Crystal, Space group, Case, Theory, "ΔG_pbx (pH 7, 1.23 V) [eV per atom]", Atomic fraction lost to dissolution or gas evolution at pH 7 and 1.23 V (excluding O and H) [%], Pilling–Bedworth ratio for the O-containing solids formed at pH 7 and 1.23 V
Pt₆SnBi, "P4mm, No. 99", pH: 7, "a Pourbaix diagram (r²SCAN, with tabulated energies of ions and oxides)", 1.54, 0.00, 1.9